Relaxed structures from a DFT study of interstitial Ni in Nb2O5 (C2/c)

They can include metastable forms and reference structures, such as a clean host or a free molecule. Learned potentials proposed many of the starting structures, and made any amorphous part.

A periodic cell (Nb20NiO50, charge +4), relaxed in DD-RSH-CAM with forces of up to 0.15 eV/Å left:
71
Lattice="6.3972 -7.3394 0.0298 -7.8231 -2.4465 5.3619 -4.9713 -7.3394 -5.4214" pbc="T T T"
O 1.061 -14.091 -4.111
Nb -0.706 -13.394 -4.139
Nb -3.549 -11.008 -4.141
Nb -3.546 -6.201 -4.066
O -1.772 -14.973 -3.432
O -1.712 -10.111 -3.379
O 2.124 -11.966 -2.875
O -4.219 -9.542 -2.89
O -7.235 -10.019 -2.681
O -0.734 -12.453 -2.644
O -0.784 -7.588 -2.647
O 3.128 -9.45 -2.081
O -3.269 -7.005 -2.103
O -3.207 -11.91 -1.986
Nb -1.61 -10.995 -1.484
O -6.046 -12.776 -1.362
Nb 2.292 -11.006 -1.433
Nb -7.839 -8.511 -1.398
Nb -4.267 -8.543 -1.434
O -6.048 -7.923 -1.424
Nb -1.439 -6.147 -1.415
O 0.326 -5.492 -1.364
Nb -4.29 -13.457 -1.262
Nb 2.129 -6.097 -1.346
O 0.357 -10.443 -1.088
O -8.884 -11.887 -0.794
O -2.416 -14.3 -0.704
O -2.469 -9.469 -0.744
O 3.916 -6.993 -0.712
O -2.545 -4.594 -0.718
O -4.936 -10.029 -0.179
O 1.459 -2.714 -0.191
O -4.913 -14.912 -0.131
O 1.432 -7.557 -0.139
O -7.898 -14.402 -0.002
O -5.08 -5.033 -0.034
O -7.875 -9.515 0.055
O -1.478 -7.134 0.058
O -1.707 -2.208 0.068
O -1.23 -11.765 0.228
O -3.878 -12.51 0.615
Ni 0.414 -10.988 0.643
O -10.383 -10.121 0.564
O -3.978 -7.667 0.607
O 2.073 -10.169 0.736
O 2.426 -5.189 0.662
Nb -8.541 -11.026 1.241
O -6.762 -11.631 1.307
Nb -4.966 -10.985 1.299
O -0.322 -9.38 1.3
Nb -2.147 -8.619 1.293
O -6.752 -6.756 1.321
Nb -8.591 -6.148 1.315
O -0.389 -4.295 1.321
Nb -2.158 -3.724 1.323
Nb 1.481 -8.34 1.436
Nb -4.956 -6.31 1.422
O -3.172 -10.091 1.983
O -9.57 -7.636 1.971
O -3.201 -5.227 1.995
O -5.767 -4.416 2.3
O -5.645 -9.487 2.521
O 0.643 -7.045 2.588
O -2.2 -7.585 2.718
O -8.615 -5.137 2.765
O -4.729 -6.931 3.293
O -4.723 -2.073 3.393
Nb -2.903 -10.966 4.009
Nb -2.865 -6.03 3.96
Nb -5.678 -3.579 3.997
O -1.094 -10.392 4.068

A periodic cell (Nb20NiO50, charge +4), relaxed in DD-RSH-CAM with forces of up to 0.24 eV/Å left:
71
Lattice="6.3972 -7.3394 0.0298 -7.8231 -2.4465 5.3619 -4.9713 -7.3394 -5.4214" pbc="T T T"
Nb -3.596 -11.019 -4.161
O 1.056 -14.086 -4.08
Nb -0.724 -13.382 -4.118
Nb -3.561 -6.219 -4.038
O -1.759 -14.97 -3.428
O -1.758 -10.115 -3.427
O -4.231 -9.526 -2.883
O 2.165 -11.955 -2.849
O -7.202 -10.009 -2.663
O -0.757 -12.441 -2.628
O -0.773 -7.618 -2.621
O 3.165 -9.402 -2.109
O -3.265 -6.987 -2.108
O -3.312 -11.907 -2.042
Nb -1.772 -11.021 -1.508
O -6.053 -12.755 -1.362
Nb 2.428 -10.958 -1.436
Nb -7.838 -8.515 -1.385
Nb -4.277 -8.523 -1.432
O -6.057 -7.895 -1.414
Nb -1.399 -6.166 -1.445
O 0.352 -5.492 -1.356
Nb -4.326 -13.532 -1.262
O 0.345 -10.436 -1.261
Nb 2.118 -6.193 -1.291
O -8.871 -11.887 -0.753
O -2.48 -4.571 -0.754
O -2.442 -14.317 -0.712
O -2.48 -9.432 -0.733
O 3.933 -6.992 -0.698
O -4.945 -10.017 -0.199
O 1.432 -7.65 -0.156
O 1.426 -2.705 -0.191
O -4.948 -14.937 -0.14
O -4.995 -5.063 -0.112
O -7.884 -14.391 0.032
O -1.621 -2.195 0.036
O -1.394 -11.845 0.082
O -7.883 -9.518 0.068
O -1.502 -7.094 0.058
O -3.92 -12.524 0.606
O -10.379 -10.115 0.598
O -4.008 -7.66 0.623
O 2.412 -5.21 0.665
O -4.145 -2.847 0.655
Ni 0.305 -10.976 0.753
Nb -8.539 -11.058 1.243
O -6.725 -6.702 1.24
O -6.756 -11.63 1.308
Nb -4.956 -10.965 1.281
Nb -2.142 -8.567 1.303
Nb -8.611 -6.128 1.273
O -0.42 -4.285 1.299
Nb -2.197 -3.681 1.321
O -0.353 -9.218 1.377
Nb 1.525 -8.424 1.449
Nb -4.948 -6.376 1.574
O -3.166 -10.066 1.964
O -9.546 -7.63 1.955
O -3.236 -5.217 1.986
O -5.65 -9.493 2.519
O -5.714 -4.545 2.474
O 0.695 -7.057 2.576
O -2.228 -7.538 2.748
O -8.596 -5.1 2.713
O -4.731 -6.99 3.353
O -4.685 -2.088 3.358
Nb -2.849 -10.937 3.997
Nb -2.84 -6.032 3.992
Nb -5.663 -3.598 4.026
O -1.069 -10.337 4.061

A periodic cell (Nb20NiO50, charge +3, net moment 1 μB), relaxed in DD-RSH-CAM with forces of up to 0.20 eV/Å left:
71
Lattice="6.3972 -7.3394 0.0298 -7.8231 -2.4465 5.3619 -4.9713 -7.3394 -5.4214" pbc="T T T"
O 1.054 -14.081 -4.096
Nb -0.709 -13.4 -4.14
Nb -3.572 -11.015 -4.14
Nb -3.545 -6.171 -4.079
O -1.753 -14.958 -3.421
O -1.741 -10.106 -3.412
O 2.13 -11.962 -2.85
O -4.229 -9.533 -2.887
O -0.744 -12.437 -2.656
O -7.2 -10.011 -2.655
O -0.794 -7.594 -2.633
O 3.132 -9.441 -2.06
O -3.271 -7.005 -2.082
O -3.243 -11.913 -2.033
Nb -1.602 -11.008 -1.464
O -6.048 -12.783 -1.386
Nb 2.275 -10.987 -1.41
Nb -7.839 -8.517 -1.385
Nb -4.266 -8.54 -1.427
O -6.047 -7.913 -1.402
Nb -1.448 -6.129 -1.412
Nb 2.129 -6.089 -1.351
O 0.325 -5.492 -1.372
Nb -4.28 -13.449 -1.318
O 0.342 -10.464 -1.095
O -8.877 -11.883 -0.785
O -2.45 -14.324 -0.711
O -2.464 -9.459 -0.741
O 3.919 -6.988 -0.712
O -2.53 -4.581 -0.724
O -4.938 -10.037 -0.179
O 1.456 -2.705 -0.191
O -4.936 -14.922 -0.141
O 1.44 -7.568 -0.141
O -7.894 -14.397 0.001
O -5.044 -5.058 -0.027
O -1.437 -11.897 0.129
O -7.874 -9.513 0.068
O -1.485 -7.118 0.063
O -1.589 -2.183 0.058
O -3.948 -12.541 0.63
O -10.379 -10.116 0.576
O -3.978 -7.669 0.619
Ni 0.378 -11.011 0.7
O 2.419 -5.191 0.655
O -4.097 -2.762 0.699
O -6.771 -11.634 1.318
Nb -8.557 -11.035 1.257
Nb -4.971 -11.004 1.294
O -0.316 -9.338 1.324
Nb -2.139 -8.611 1.295
O -6.765 -6.744 1.316
Nb -8.605 -6.145 1.293
O -0.403 -4.277 1.298
Nb -2.193 -3.684 1.322
Nb 1.535 -8.404 1.404
Nb -4.96 -6.302 1.417
O -3.167 -10.089 1.962
O -9.588 -7.648 1.964
O -3.204 -5.214 1.994
O -5.75 -4.462 2.363
O -5.643 -9.49 2.527
O 0.673 -7.074 2.587
O -2.208 -7.577 2.723
O -8.618 -5.125 2.739
O -4.721 -6.941 3.306
O -4.694 -2.091 3.388
Nb -2.884 -10.955 4.003
O -1.079 -10.36 4.047
Nb -2.861 -6.03 3.964
Nb -5.677 -3.577 4.023

A periodic cell (Nb20NiO50, charge +3, net moment 3 μB), relaxed in DD-RSH-CAM with forces of up to 0.15 eV/Å left:
71
Lattice="6.3972 -7.3394 0.0298 -7.8231 -2.4465 5.3619 -4.9713 -7.3394 -5.4214" pbc="T T T"
Nb -0.701 -13.397 -4.156
O 1.059 -14.087 -4.106
Nb -3.571 -11.022 -4.134
Nb -3.542 -6.17 -4.073
O -1.753 -14.965 -3.433
O -1.736 -10.103 -3.413
O 2.124 -11.967 -2.867
O -4.229 -9.547 -2.883
O -0.744 -12.45 -2.666
O -7.219 -10.015 -2.666
O -0.787 -7.586 -2.632
O 3.127 -9.456 -2.061
O -3.27 -7.008 -2.088
O -3.218 -11.915 -2.016
Nb -1.568 -10.983 -1.496
O -6.048 -12.779 -1.375
Nb 2.244 -11.003 -1.418
Nb -7.843 -8.517 -1.388
Nb -4.26 -8.543 -1.429
O -6.046 -7.927 -1.409
Nb -1.455 -6.124 -1.411
Nb 2.129 -6.08 -1.356
O 0.323 -5.485 -1.375
Nb -4.276 -13.437 -1.304
O 0.33 -10.462 -1.19
O -8.872 -11.88 -0.771
O -2.453 -9.466 -0.755
O -2.431 -14.31 -0.705
O 3.918 -6.993 -0.713
O -2.538 -4.574 -0.727
O -4.932 -10.043 -0.179
O 1.446 -2.704 -0.17
O -4.92 -14.918 -0.14
O 1.437 -7.556 -0.144
O -7.893 -14.399 -0.003
O -5.016 -5.107 -0.036
O -7.872 -9.507 0.07
O -1.491 -7.108 0.061
O -1.628 -2.186 0.065
O -1.343 -11.85 0.169
O -3.919 -12.529 0.624
O -10.374 -10.113 0.587
O -3.97 -7.698 0.609
Ni 0.307 -11.01 0.744
O 2.417 -5.192 0.651
O -4.202 -2.792 0.72
O -6.764 -11.633 1.308
Nb -8.549 -11.03 1.26
Nb -4.964 -11 1.299
O -0.334 -9.304 1.315
Nb -2.158 -8.593 1.297
O -6.762 -6.752 1.319
Nb -8.594 -6.149 1.294
O -0.412 -4.281 1.306
Nb -2.198 -3.696 1.316
Nb 1.528 -8.374 1.41
Nb -4.946 -6.307 1.386
O -3.166 -10.089 1.968
O -9.582 -7.643 1.966
O -3.194 -5.222 2
O -5.735 -4.485 2.419
O -5.644 -9.494 2.526
O 0.674 -7.055 2.59
O -2.202 -7.573 2.728
O -8.609 -5.126 2.739
O -4.711 -6.949 3.299
O -4.703 -2.076 3.396
Nb -2.899 -10.965 4.001
Nb -2.87 -6.02 3.961
Nb -5.678 -3.574 4.039
O -1.091 -10.37 4.054

A periodic cell (Nb20NiO50, charge +1, net moment 1 μB), relaxed in DD-RSH-CAM with forces of up to 0.18 eV/Å left:
71
Lattice="6.3972 -7.3394 0.0298 -7.8231 -2.4465 5.3619 -4.9713 -7.3394 -5.4214" pbc="T T T"
Nb -0.748 -13.493 -4.062
Nb -3.519 -11.011 -4.063
O -5.328 -6.76 -4.053
Nb -3.5 -6.295 -3.99
O -1.728 -14.997 -3.383
O -1.741 -10.108 -3.397
O 2.135 -11.909 -2.846
O -4.202 -9.515 -2.839
O -0.753 -12.469 -2.613
O -7.158 -10.042 -2.647
O -0.75 -7.588 -2.62
O -3.258 -7.001 -2.05
O -3.237 -11.917 -2.046
O 3.146 -9.441 -1.973
Nb -4.143 -13.447 -1.378
Nb -1.438 -10.98 -1.365
Nb -7.83 -8.579 -1.412
O -6.048 -7.942 -1.382
Nb -1.429 -6.072 -1.388
O -6.041 -12.903 -1.253
Nb 2.166 -10.953 -1.292
O 0.369 -10.373 -1.323
Nb -4.255 -8.567 -1.34
Nb 2.146 -6.076 -1.275
O 0.351 -5.451 -1.323
O -8.84 -11.912 -0.759
O -2.475 -14.391 -0.722
O -2.431 -9.455 -0.704
O -2.447 -4.559 -0.705
O 3.967 -6.993 -0.648
O -4.916 -10.058 -0.188
O -4.962 -14.969 -0.051
O 1.481 -7.584 -0.09
O -4.923 -5.153 -0.144
O 1.479 -2.723 -0.126
O -7.821 -14.365 0.096
O -1.518 -11.975 0.087
O -7.858 -9.565 0.062
O -1.479 -7.075 0.073
O -1.465 -2.179 0.103
O -10.359 -10.158 0.612
O -3.953 -2.775 0.645
Ni -6.1 -13.513 0.746
O -3.991 -12.667 0.659
O -3.972 -7.669 0.657
O 2.464 -5.206 0.697
O -6.793 -11.769 1.344
Nb -8.534 -11.062 1.299
O -0.34 -9.199 1.33
Nb -2.138 -8.569 1.301
O -6.79 -6.735 1.265
Nb -5.013 -6.168 1.304
Nb -8.643 -6.133 1.302
Nb -2.142 -3.699 1.301
Nb -4.912 -10.873 1.403
Nb 1.444 -8.601 1.368
O -0.353 -4.299 1.362
O -3.111 -10.06 2.027
O -9.577 -7.692 1.99
O -3.14 -5.211 2.011
O -5.647 -4.655 2.539
O -5.681 -9.471 2.59
O 0.753 -7.103 2.587
O -2.153 -7.557 2.76
O -8.612 -5.147 2.765
O -4.664 -2.139 3.34
O -4.651 -7.005 3.364
Nb -2.932 -6.083 3.919
Nb -2.862 -10.966 4.031
Nb -5.659 -3.66 3.998
O -7.457 -3.05 4.019

A periodic cell (Nb20NiO50), relaxed in DD-RSH-CAM with forces of up to 0.13 eV/Å left:
71
Lattice="6.3972 -7.3394 0.0298 -7.8231 -2.4465 5.3619 -4.9713 -7.3394 -5.4214" pbc="T T T"
O 1.06 -14.079 -4.066
Nb -0.716 -13.408 -4.087
Nb -3.53 -11.027 -4.058
Nb -3.535 -6.149 -4.077
O -1.707 -14.978 -3.396
O -1.746 -10.091 -3.382
O -4.253 -9.522 -2.861
O 2.204 -11.995 -2.818
O -7.159 -10.034 -2.664
O -0.755 -12.452 -2.616
O -0.761 -7.608 -2.627
O -3.254 -7.021 -2.055
O -3.247 -11.874 -2.008
O 3.156 -9.467 -2.019
O -6.041 -12.831 -1.417
Nb 2.167 -10.98 -1.359
Nb -1.462 -10.904 -1.363
O 0.394 -10.369 -1.42
Nb -7.857 -8.553 -1.39
Nb -4.28 -8.515 -1.402
O -6.076 -7.909 -1.394
Nb -1.45 -6.105 -1.397
Nb 2.162 -6.073 -1.358
O 0.344 -5.5 -1.359
Nb -4.217 -13.403 -1.349
O -8.855 -11.928 -0.783
O -2.533 -9.399 -0.758
O -2.456 -14.381 -0.686
O 3.944 -7.009 -0.693
O -2.436 -4.593 -0.708
O -4.933 -14.933 -0.139
O -4.943 -10.041 -0.147
O 1.479 -7.582 -0.119
O -4.938 -5.138 -0.134
O 1.482 -2.713 -0.115
O -7.877 -14.416 0.026
O -1.43 -12.117 0.091
O -7.852 -9.538 0.072
O -1.461 -7.128 0.059
O -1.492 -2.193 0.066
O -10.348 -10.114 0.606
O -3.984 -7.659 0.618
O -3.952 -2.757 0.642
O -3.951 -12.561 0.658
O 2.435 -5.203 0.686
Ni -0.616 -10.81 1.04
Nb -2.145 -8.641 1.217
O -6.758 -11.645 1.298
Nb -8.552 -11.052 1.272
Nb -4.945 -11.031 1.32
O -6.746 -6.776 1.344
Nb -8.558 -6.203 1.297
Nb -4.938 -6.171 1.314
O -0.361 -4.298 1.328
Nb -2.159 -3.691 1.296
Nb 1.592 -8.509 1.372
O -0.248 -9.104 1.512
O -3.211 -10.12 1.995
O -9.555 -7.702 1.961
O -3.184 -5.206 1.978
O -5.737 -4.523 2.449
O -5.665 -9.527 2.559
O 0.819 -7.028 2.597
O -2.238 -7.617 2.733
O -8.587 -5.148 2.731
O -4.713 -6.983 3.317
O -4.641 -2.127 3.375
Nb -2.84 -6.135 3.932
Nb -2.881 -10.972 3.996
Nb -5.635 -3.653 4.031
O -7.459 -3.067 4.015

A periodic cell (Nb20NiO50), relaxed in DD-RSH-CAM with forces of up to 0.16 eV/Å left:
71
Lattice="6.3972 -7.3394 0.0298 -7.8231 -2.4465 5.3619 -4.9713 -7.3394 -5.4214" pbc="T T T"
Nb -0.691 -13.464 -4.108
Nb -3.535 -11.025 -4.105
O -5.322 -6.74 -4.093
Nb -3.489 -6.125 -4.076
O -1.771 -10.085 -3.475
O -1.727 -14.981 -3.398
O -4.234 -9.537 -2.86
O 2.142 -11.989 -2.835
O -7.187 -10.021 -2.66
O -0.768 -12.467 -2.645
O -0.782 -7.573 -2.642
O -3.309 -11.93 -2.053
O 3.133 -9.466 -2.018
O -3.261 -7.023 -2.046
Nb -1.555 -10.947 -1.506
O -6.058 -12.792 -1.383
Nb 2.202 -11.002 -1.378
Nb -7.849 -8.518 -1.408
Nb -4.256 -8.542 -1.401
O -6.053 -7.925 -1.399
Nb -1.457 -6.095 -1.418
O 0.343 -5.464 -1.368
Nb -4.271 -13.406 -1.341
Nb 2.117 -6.09 -1.326
O 0.398 -10.455 -1.222
O -2.439 -14.336 -0.718
O -8.855 -11.898 -0.749
O -2.479 -9.444 -0.723
O 3.95 -6.997 -0.681
O -2.48 -4.575 -0.707
O -4.947 -14.938 -0.161
O -4.939 -10.044 -0.156
O 1.439 -2.707 -0.157
O 1.469 -7.566 -0.124
O -4.95 -5.178 -0.063
O -7.886 -14.407 0.047
O -7.872 -9.528 0.052
O -1.436 -7.071 0.054
O -1.579 -2.188 0.07
O -1.409 -11.931 0.208
O -3.961 -12.556 0.62
O -10.376 -10.106 0.587
O -4.007 -7.7 0.636
O 2.422 -5.196 0.67
O -4.085 -2.803 0.702
Ni 0.309 -11.064 0.764
O -6.756 -11.636 1.348
Nb -8.511 -11.036 1.259
Nb -4.898 -11.001 1.332
O -0.265 -9.264 1.348
Nb -2.162 -8.536 1.276
O -6.743 -6.784 1.339
Nb -8.523 -6.084 1.257
O -0.389 -4.281 1.316
Nb -2.177 -3.695 1.308
Nb 1.474 -8.473 1.406
Nb -4.93 -6.277 1.396
O -9.591 -7.647 1.928
O -3.231 -10.189 2.039
O -3.175 -5.219 2.002
O -5.698 -4.561 2.512
O -5.669 -9.502 2.561
O 0.712 -7.076 2.59
O -2.23 -7.574 2.781
O -8.595 -5.175 2.777
O -4.695 -6.975 3.342
O -4.679 -2.098 3.379
Nb -2.903 -10.968 3.983
O -1.08 -10.373 4.04
Nb -2.873 -6.074 3.992
Nb -5.683 -3.595 4.059

A periodic cell (Nb20NiO50, charge +2, net moment 2 μB), relaxed in DD-RSH-CAM with forces of up to 0.11 eV/Å left:
71
Lattice="6.3972 -7.3394 0.0298 -7.8231 -2.4465 5.3619 -4.9713 -7.3394 -5.4214" pbc="T T T"
Nb -0.7 -13.447 -4.109
Nb -3.552 -11.048 -4.085
O -5.322 -6.759 -4.101
Nb -3.52 -6.174 -4.064
O -1.733 -14.991 -3.398
O -1.722 -10.123 -3.388
O 2.162 -11.984 -2.836
O -4.21 -9.552 -2.848
O -0.746 -12.484 -2.632
O -7.186 -10.036 -2.638
O -0.767 -7.604 -2.604
O -3.247 -7.023 -2.052
O -3.222 -11.92 -2.018
O 3.147 -9.472 -2.031
O -6.031 -12.807 -1.357
Nb -1.511 -10.984 -1.444
Nb 2.252 -11.011 -1.386
Nb -4.24 -8.551 -1.393
Nb -7.835 -8.538 -1.371
O -6.033 -7.947 -1.384
Nb -1.435 -6.127 -1.388
O 0.349 -5.502 -1.35
Nb -4.245 -13.426 -1.304
Nb 2.157 -6.088 -1.335
O 0.349 -10.466 -1.236
O -2.424 -14.337 -0.685
O -8.847 -11.904 -0.734
O -2.433 -9.469 -0.72
O 3.944 -7.012 -0.686
O -2.493 -4.58 -0.71
O -4.907 -14.942 -0.126
O -4.913 -10.057 -0.149
O 1.467 -7.58 -0.113
O -4.954 -5.166 -0.056
O 1.472 -2.718 -0.119
O -7.872 -14.417 0.041
O -1.414 -11.913 0.146
O -7.859 -9.528 0.089
O -1.478 -7.104 0.088
O -1.574 -2.2 0.087
O -10.349 -10.131 0.624
O -3.951 -7.711 0.647
O -3.93 -12.555 0.654
O 2.438 -5.216 0.678
O -4.108 -2.793 0.717
Ni 0.337 -11.026 0.771
O -6.748 -11.645 1.327
Nb -8.538 -11.047 1.288
Nb -4.948 -11.018 1.327
Nb -2.144 -8.602 1.328
O -6.747 -6.755 1.341
Nb -8.57 -6.158 1.306
O -0.388 -4.3 1.332
Nb -2.179 -3.704 1.335
O -0.331 -9.246 1.374
Nb 1.52 -8.435 1.421
Nb -4.926 -6.277 1.387
O -3.147 -10.108 1.999
O -9.56 -7.663 1.979
O -3.174 -5.231 2.014
O -5.686 -4.567 2.511
O -5.626 -9.518 2.555
O 0.724 -7.062 2.613
O -2.187 -7.583 2.766
O -8.593 -5.142 2.758
O -4.676 -6.989 3.341
O -4.675 -2.108 3.407
Nb -2.868 -10.98 4.021
Nb -2.854 -6.061 4.004
O -7.466 -3.05 4.047
Nb -5.654 -3.615 4.062

A periodic cell (Nb20NiO50, charge +1, atomic moments summing to 1 μB), relaxed in r2SCAN with forces of up to 0.12 eV/Å left:
71
Lattice="6.3972 -7.3394 0.0298 -7.8231 -2.4465 5.3619 -4.9713 -7.3394 -5.4214" pbc="T T T"
Nb -0.708 -13.494 -4.059
Nb -3.568 -11.07 -4.112
O -5.332 -6.901 -4.081
Nb -3.553 -6.171 -4.074
O -1.735 -15.037 -3.392
O -1.742 -10.156 -3.411
O -4.271 -9.52 -2.953
O 2.13 -11.973 -2.872
O -0.694 -12.503 -2.524
O -7.086 -10.063 -2.527
O -0.708 -7.635 -2.509
O -3.248 -11.882 -2.051
O 3.181 -9.421 -2.01
O -3.236 -6.993 -2.027
Nb -4.257 -13.428 -1.371
O -6.035 -12.68 -1.369
Nb -1.486 -10.967 -1.428
Nb 2.22 -10.965 -1.364
Nb -7.813 -8.526 -1.368
Nb -4.262 -8.54 -1.421
O -6.034 -7.786 -1.375
Nb -1.42 -6.105 -1.353
Nb 2.144 -6.091 -1.342
O 0.359 -5.37 -1.348
O 0.359 -10.277 -1.249
O -2.452 -14.32 -0.704
O -8.843 -11.861 -0.734
O -2.458 -9.427 -0.726
O 3.942 -6.984 -0.675
O -2.457 -4.556 -0.718
O -4.978 -14.966 -0.211
O -4.972 -10.074 -0.238
O 1.417 -7.648 -0.195
O 1.438 -2.747 -0.23
O -5.016 -5.122 -0.132
O -7.831 -14.4 0.149
O -1.465 -11.954 0.176
O -7.812 -9.503 0.172
O -1.432 -7.075 0.191
O -1.373 -2.178 0.171
O -10.342 -10.157 0.644
O -3.954 -12.605 0.672
Ni 0.241 -10.984 0.725
O -3.967 -7.717 0.653
O 2.446 -5.273 0.696
O -3.834 -2.788 0.657
O -6.75 -11.79 1.34
Nb -8.527 -11.056 1.311
Nb -4.965 -11.046 1.301
O -6.756 -6.875 1.331
Nb -8.569 -6.181 1.32
O -0.357 -4.46 1.308
O -0.386 -9.325 1.402
Nb -2.184 -8.587 1.351
Nb 1.468 -8.567 1.372
Nb -4.956 -6.235 1.375
Nb -2.152 -3.71 1.363
O -3.168 -10.147 1.975
O -9.572 -7.717 1.971
O -3.185 -5.258 2.014
O -5.734 -4.533 2.429
O -5.679 -9.51 2.479
O 0.686 -7.073 2.514
O -8.535 -5.164 2.833
O -2.166 -7.609 2.881
O -4.684 -6.956 3.362
O -4.646 -2.089 3.378
Nb -2.835 -10.971 4.049
Nb -2.843 -6.053 4.048
O -1.055 -10.22 4.053
Nb -5.679 -3.605 4.054
